* MnS (manganese(II) sulfide) (Cmc21): r2SCAN bulk elastic modulus 60 GPa; vs lab value: MnS (alabandite, Fm-3m): bulk modulus = 72 GPa (powder, isothermal, static compression)
* wurtzite GaN (P63mc), +0.75% biaxial strain in the (0001) plane: PET-OMat-S (machine-learned potential) (remark: without LO-TO splitting) highest-frequency Γ mode without LO–TO splitting 664 1/cm; vs lab value: unstrained GaN (P63mc): highest zone-centre phonon = 692 cm⁻¹ (300 K, inelastic x-ray scattering)
* LaAlSc2O6 (R32): PBEsol mean atomic volume 12.2 Å^3/atom
* Pt4GeSi3 (Pmc21), +1% uniaxial strain along [010]: r2SCAN total energy per atom referenced to zero strain 0.786 meV atom⁻¹, uniaxial stress (+ tensile, − compressive) 1.858 GPa
* SiGe (P-3m1), with the lattice vectors of SiSn: PBE Hill-averaged shear modulus GH 36.53 GPa, modulus of elasticity (Hill average) 66.41 GPa, C11 77.09 GPa, C12 -2.23 GPa, C13 -9.93 GPa, C33 60.95 GPa
* PbAl4 (R-3m): PBE calculated band gap 0.00 eV
* NbMnSi (P-62m): MACE-MPA-0 (machine-learned potential) E_f -0.59 eV per atom
* Cs3Bi (Fm-3m): PET-OMat-S (machine-learned potential) mean atomic volume 54.0 Å^3/atom